First-principles data

* AlAs (P4₂/mnm, tetragonal): DFT (r2SCAN) volume per atom 23.9 Å3/atom [measured: AlAs (F-43m): volume 22.67 Å³/atom (diffraction)]
* HgZnS2 (Cm): PET-MAD-S 1.6 (machine-learned potential) volume per atom 22.6 Å3/atom
* In₂Se (R-3m, rhombohedral): hybrid DFT (HSE06) volume per atom 27.9 Å3/atom
* Cs2NiRhS4 (P2/m), 1 + 1 superlattice: DFT-PBEsol volume per atom 21.2 Å3/atom
* NaSrZnBi (F-43m, cubic): DFT (r2SCAN) volume per atom 29.7 Å3/atom
* SnAu (P6/mmm), 1 + 1 superlattice: PET-OMat-S (machine-learned potential) volume per atom 23.5 Å3/atom [measured: SnAu (P63/mmc): volume 22.35 Å³/atom (diffraction)]
* Ag₂ScAlO₄ (P2/m, monoclinic), 1/1 superlattice: hybrid DFT (HSE06) volume per atom 12.4 Å3/atom
* TaTi (Pmmm, orthorhombic), 1/1 superlattice: MACE-MPA-0 (machine-learned potential) volume per atom 17.7 Å3/atom
* V₂MnAl (P4₂/mmc, tetragonal): PET-OMat-S (machine-learned potential) volume per atom 12.8 Å3/atom
* Sc₃ZnN (Pm-3m, cubic): DFT-PBEsol volume per atom 16.5 Å3/atom
* Ni₅CuSb₂ (R-3m, rhombohedral): r2SCAN+rVV10 volume per atom 12.7 Å3/atom
* CaPbTl2Se2Br2 (R3m), 1 + 1 superlattice: r2SCAN+rVV10 volume per atom 31.7 Å3/atom
* HfAg (P4/nmm, tetragonal): MACE-MPA-0 (machine-learned potential) volume per atom 19.4 Å3/atom
* ordered Hf₀.₅Ti₀.₅In₀.₅Al₀.₂₅Ga₀.₂₅ (Pmm2, orthorhombic), 1/1 superlattice: DFT-PBEsol volume per atom 18.2 Å3/atom
* Ta₃Zn (Pm-3n, cubic): SevenNet-0 (machine-learned potential) volume per atom 17.2 Å3/atom
* Bi₂TaVO₈ (P2/c, monoclinic), 2/2 superlattice: SevenNet-0 (machine-learned potential) volume per atom 15.5 Å3/atom